| Formula | Space group | System | Functional | Remark | Result | measured |
|---|---|---|---|---|---|---|
| β-PdCu | - | +3% (110) biaxial strain, out-of-plane dimension fixed | PBEsol | doubtful | density of states within about 0.2 eV of the Fermi level 0.696 states/eV per atom | - |
| V | Im-3m | at 12 GPa | LDA | - | density of states within about 0.2 eV of the Fermi level 1.599 states/eV per atom; mean Fermi velocity 4.461 10⁵ m/s; shear modulus (Hill average) 25.42 GPa; Young's modulus (Hill average) 73.79 GPa; elastic constant C11 368.9 GPa; elastic constant C12 194.3 GPa | V (A2, Im-3m) at ambient pressure: shear modulus = 46.7 GPa; V (Im-3m) at ambient pressure: C12 = 119 GPa (single crystal, 300 K); V (bcc, Im-3m) at ambient pressure: Young's modulus = 131 GPa (298 K), C11 = 230 GPa (single crystal) |